CaH2 (P4/nmm), at 16 GPa | PET-MAD-S 1.6+D3(BJ) (machine-learned potential) | volume per atom 9.3 Å³ per atom; vs expt.: CaH2 (Pnma) at ambient pressure: volume = 12.25 Å³/atom (150 K, diffraction)
hexagonal ordered W0.5Mo0.5Se2 (P-6m2, #187), +1.5% equibiaxial strain in (0001), other strain components zero | HSE06@PBE | calculated energy gap 1.21 eV; vs expt.: W0.5Mo0.5Se2 (monolayer, P63/mmc): optical gap = 1.63 eV (monolayer, 12 K, photoluminescence)
ZnAl2O4 spinel, under biaxial strain of -2.4% in the (001) plane | PET-OMAD-S+D3(BJ) (machine-learned potential) | E_strain 9.482 meV per atom | avg. in-plane stress (+ = tension) -6.937 GPa
cubic Hf4CoIr3Sb4 (P-43m, #215), -1.5% [111] uniaxial strain | GGA-PBEsol | electron effective mass m* 1.80 m_0
InAl2Sb3 (P3m1), +0.5% uniaxial strain along [1-100] | PET-OMAD-S (machine-learned potential) (remark: without LO-TO splitting) | highest phonon wavenumber at q = 0 (without LO–TO splitting) 316 1/cm
tetragonal Li2ZrWO6 (P4/m, #83) | GGA-PBEsol (remark: doubtful) | electron effective mass m* 0.63 m_0
trigonal TiSn3Se8 (P-3m1, #164), -2% [1-100] uniaxial strain | DFT-LDA | calculated energy gap 0.00 eV
trigonal Ge2TaAsTe5 (P3m1, #156) | rev-vdW-DF2 | calculated density 7.071 g/cm^3 | mean nearest-neighbour (NN) spacing 2.815 Å | a-axis lattice constant 3.961 Å | c-axis lattice parameter 17.96 Å | average distance from the Ta site to its 6 nearest neighbors 2.846 Å
SiC (P63/mmc) | GGA-PBE | electronic density of states near the Fermi level (within about 0.2 eV) 0.115 states/eV per atom
AlNO4 (P3221) | HSE06@PBE | calculated energy gap 7.47 eV
trigonal TiO2 (P3121, #152) | rSCAN (remark: doubtful: it includes the strain energy of another functional's geometry) | heat of formation -3.20 eV/atom; vs expt.: TiO2 (orthorhombic): formation enthalpy = -912 kJ/mol (293 K)
monoclinic In2GaAlP4 (Cm, #8) | r²SCAN | electron effective mass m* 0.15 m_0
hexagonal-diamond Ge (P63/mmc, #194), under biaxial strain of -2.4% in the (0001) plane | DFT-LDA | E_strain 15.45 meV per atom | avg. in-plane stress (+ = tension) -4.980 GPa
orthorhombic Sn2GeSiO8 (Cmmm, #65) | GGA-PBE | bulk modulus B_0 204 GPa
ZrCl3 (P63/mcm), -1% biaxial strain in the (11-20) plane | PBE+D3(BJ) | a-axis lattice constant 6.292 Å | c-axis lattice parameter 5.947 Å | calculated density 3.195 g/cm^3 | mean nearest-neighbour (NN) spacing 2.540 Å | shortest Cl–neighbor distance in the first coordination shell 2.540 Å | longest Cl bond length in the first coordination shell 2.542 Å; vs expt.: unstrained ZrCl3 (P63/mcm): a = 6.384, c = 6.134 Å (powder, Guinier X-ray diffraction); unstrained ZrCl3 (phase not stated): density = 3.05 g/cm³
tetragonal WCrN (P4/nmm, #129), +2% [110] uniaxial strain | GGA-PBEsol | volume per atom 10.6 Å³ per atom
monoclinic Sc5InN6 (P2/m, #10), +2% [010] uniaxial strain | r²SCAN | volume per atom 11.7 Å³ per atom
rhombohedral TlYS2 (R-3m, #166) | GLLB-SC | hole effective mass m_h* harmonically averaged over directions 0.384 m_0
rock-salt TiN (Fm-3m) | revPBE (remark: doubtful) | electronic density of states near the Fermi level (within about 0.2 eV) 0.422 states/eV per atom
cubic Nb6PtAl (Pm-3, #200) | MACE-MPA-0 (machine-learned potential) | volume per atom 17.6 Å³ per atom
HfZrTi2Se8 (P422) | GGA-PBEsol | calculated density 6.247 g/cm^3 | mean nearest-neighbour (NN) spacing 2.514 Å | a-axis lattice constant 6.501 Å | c-axis lattice parameter 6.272 Å | average Se-site bond length (first coordination sphere) 2.461 Å
hexagonal CeZn5 (P6/mmm, #191), under biaxial strain of +2.4% in the (11-20) plane | DFT-LDA | magnetic moment 0.11 Bohr magnetons per atom
orthorhombic NbReSn2S8 (Pmm2, #25) | PBE+D3(BJ) | heat of formation -0.46 eV/atom
tetragonal ordered Mg0.5Zn0.5Cl2 (P-4m2, #115), +2% [110] uniaxial strain, lateral dimensions fixed | LAK (remark: doubtful) | hole effective mass m_h* harmonically averaged over directions 1.940 m_0